Simulation summary

| compound | space group | system | measured | functional | remark | result |
|---|---|---|---|---|---|---|
| Mo3Sb7 | Im-3m | at 4 GPa | - | PET-OMat-S (machine-learned potential) | - | V/N 21.7 Å3/atom |
| trigonal ordered Hf1.5Ti1.5C2 | P3m1 | pressure: 12 GPa | - | DFT (LDA) | - | D(E) averaged from about 0.2 eV below to about 0.2 eV above EF 0.417 states/eV per atom |
| Ta4WC5 | R-3m | -0.75% biaxial strain in the (0001) plane | - | DFT (PBE) | - | a-axis length 3.130 Å; c-axis lattice parameter 38.82 Å; mass density 14.63 g cm⁻³; avg. NN distance rNN 2.217 Å; minimum first-shell coordination distance d_min of C 2.200 Å; maximum first-shell bond length around carbon 2.234 Å |
| orthorhombic Cu2HOI | Pnma | - | - | DFT (PBEsol) | - | formation energy -0.41 eV/atom |
| monoclinic Na2CoAlO4 | C2/m | - | - | DFT (PBEsol) | - | minimum first-shell coordination distance d_min of Co 1.933 Å; maximum first-shell bond length around cobalt 1.957 Å |
| kesterite copper zinc tin sulfide | - | uniaxial strain ε = -2% along [001] | - | DFT (PBEsol) | - | total energy per atom referenced to zero strain 1.286 meV/atom; tension-positive uniaxial stress -1.003 GPa |
| trigonal Al3PAsSb | P3m1 | - | - | PET-OMat-S (machine-learned potential) | - | formation energy -0.36 eV/atom |
| tetragonal BaAl2HfO6 | P4/mmm | - | - | MACE-MPA-0 (machine-learned potential) | - | formation energy -2.97 eV/atom |
| trigonal Cd2ZnTe3 | P3m1 | P3m1-ordered, unlike-pair fraction 17% | - | DFT (PBE) | - | mass density 5.478 g cm⁻³; avg. NN distance rNN 2.780 Å; a-axis length 4.564 Å; c-axis lattice parameter 22.62 Å |
| rhombohedral YScInAlO6 | R3 | uniaxial strain ε = +1.5% along [1-100] | - | DFT (PBE) | - | V/N 12.1 Å3/atom |
| KBrF6 | R-3 | - | highest zone-centre phonon = 566 cm⁻¹ (powder, Raman spectroscopy at room temperature) | vdW-DF-C09 | without LO-TO splitting | ω_max(Γ) 531 cm^-1 |
| rhombohedral Ga3Al2As4Sb | R3m | under biaxial strain of +2.4% in the (0001) plane | - | DFT (PBEsol) | - | a-axis length 4.172 Å; c-axis lattice parameter 49.38 Å; mass density 4.581 g cm⁻³; avg. NN distance rNN 2.480 Å; minimum first-shell coordination distance d_min of Al 2.470 Å; maximum first-shell bond length around aluminum 2.664 Å |